Task: estimate the DFT-PBE result for a (110)-oriented surface of tetragonal tungsten disilicide (space group I4/mmm) (15.9 Å thick layer).
Answer: density of states N(E) averaged over approximately EF ± 0.2 eV 0.400 states/eV per atom

Q: What does DFT-PBE give for the (10-10) surface of Tl2As2TiS6 (space group P-3) (17.2 Å film)?
A: The E_surf is 0.25 J m⁻².

Q: What does r2SCAN+rVV10 give for a (111)-oriented surface of antifluorite rubidium selenide (4.6 Å thick layer)?
A: The IP is 3.13 eV.

Q: What does rigid-ion Morse (force field) give for LiNbO3-type MgTiO3 (space group R3c)?
A: The volume is 10.3 Å³ per atom.
Experimentally, MgTiO3 (R-3) has a volume of 10.25 Å³/atom (diffraction).

Task: estimate the PET-OMat-S (machine-learned potential) result for a neutral N_{i} center in β-silicon nitride (space group P63/m) (28-atom cell, Si-rich growth conditions).
Answer: ΔEf 6.95 eV

Q: What does DFT-PBEsol give for a neutral Vac_{Sb} center in ordered InAs0.5Sb0.5 (space group P-4m2) (32-atom host supercell) (remark: doubtful)?
A: The net μ_spin per cell is 0.213 Bohr magnetons and the maximum local spin moment is 0.017 Bohr magnetons.

Task: estimate the PET-MAD-S 1.6 (machine-learned potential) result for the (11-20) surface of Cd2NF (space group R-3m) (3.5 Å film).
Answer: E_surf 0.94 J m⁻²

Task: estimate the DFT-r2SCAN result for tetragonal germanium dioxide.
Answer: computed minimum direct band gap 2.516 eV
In the lab, GeO2 (P42/mnm) shows a band gap of 4.68 eV (rutile, 10 K, optical absorption).

Task: estimate the PET-MAD-S 1.6 (machine-learned potential) result for Sc3LiNa2N3Cl3 (space group Cm).
Answer: ΔEf -1.82 eV per atom

Q: What does PET-OMat-S (machine-learned potential) give for a neutral Cr vacancy in Ti3CrN4 (space group P4/mmm) (32-atom cell, from the pure elements)?
A: The ΔEf is 0.12 eV.

Task: estimate the optB88-vdW result for a sheet of ZrTiS2Se2 (space group Pm) (1 layer).
Answer: energy of cleavage 0.42 J m⁻²

Task: estimate the DFT-PBEsol result for a (010) film of ZrSi (about 8 Å thick).
Answer: work function Φ 3.60 eV

Q: What does PET-OMat-S (machine-learned potential) give for In6As5P (space group Cm)?
A: The isotropic shear modulus μ (Hill approximation) is 26.98 GPa, the VRH-averaged elastic modulus E is 68.43 GPa, the Voigt-Reuss-Hill Poisson ratio ν_VRH is 0.268, the Vickers hardness HV from an empirical formula is 4.074 GPa, the polycrystalline longitudinal sound velocity is 4.046 km s⁻¹ and the transverse sound velocity vt of the polycrystalline aggregate is 2.277 km s⁻¹.

Task: estimate the MACE-MPA-0 (machine-learned potential) result for BiSn5Na2 (space group I4/mmm).
Answer: Debye temperature from elastic wave velocities 156.5 K

Task: estimate the DFT-PBEsol result for a (110)-oriented surface of zinc-blende gallium nitride (6.4 Å thick layer).
Answer: computed E_gap 1.65 eV
When bulk GaN (zincblende, F-43m) is measured, the band gap is 3.3 eV (0 K).

Task: estimate the PBE+D3 result for a (10-10)-oriented surface of wurtzite aluminum nitride (space group P63mc) (5.4 Å thick layer).
Answer: conduction band minimum below the vacuum level 2.91 eV
In the lab, AlN (wurtzite, P63mc) shows an electron affinity of 1.9 eV (298 K).

Q: What does DFT-PBEsol give for tetrataenite (NiFe)?
A: The net spin moment is 1.58 μ_B/atom.
When Fe0.5Ni0.5 (alloy, Fm-3m) is measured, the saturation moment per atom is 1.69 μB (experimental value quoted from Swartzendruber et al.).

Q: What does DFT-PBE give for the (010) surface of Ta2O5 (space group Pmmn) (6.6 Å film)?
A: The average nearest-neighbor distance ⟨dNN⟩ is 1.940 Å, the slab thickness between the outermost nuclei is 4.561 Å and the shortest interatomic distance d_min is 1.892 Å.

Task: estimate the DFT-PBEsol result for the (010) surface of TiTaSi4 (space group Amm2) (5.3 Å film).
Answer: average nearest-neighbor distance ⟨dNN⟩ 2.487 Å, slab thickness between the outermost nuclei 3.826 Å and shortest interatomic distance d_min 2.389 Å

Q: What does DFT-PBE give for a neutral N vacancy (site 1 of 3) in In2ScN3 (space group Cmc21) (24-atom cell, from the pure elements)?
A: The ΔEf is 2.18 eV.

Task: estimate the DFT-PBE result for Ta4C3Si (space group P63/mmc).
Answer: density of states N(E) averaged over approximately EF ± 0.4 eV 0.363 states/eV per atom

Q: What does DFT-PBEsol give for Co3LuB2 (space group P6/mmm)?
A: The density of states N(E) averaged over approximately EF ± 0.4 eV is 0.571 states/eV per atom.

Task: estimate the optB88-vdW result for a (110)-oriented surface of CoRuSi2 (space group P4/mmm) (8.1 Å thick layer).
Answer: computed E_gap 0.00 eV

Q: What does RPBE give for MoWSeTe3 (space group P3m1)?
A: The computed maximum gap around the Fermi energy is 0.646 eV and the computed energy separation between the highest filled and lowest empty states is 0.646 eV.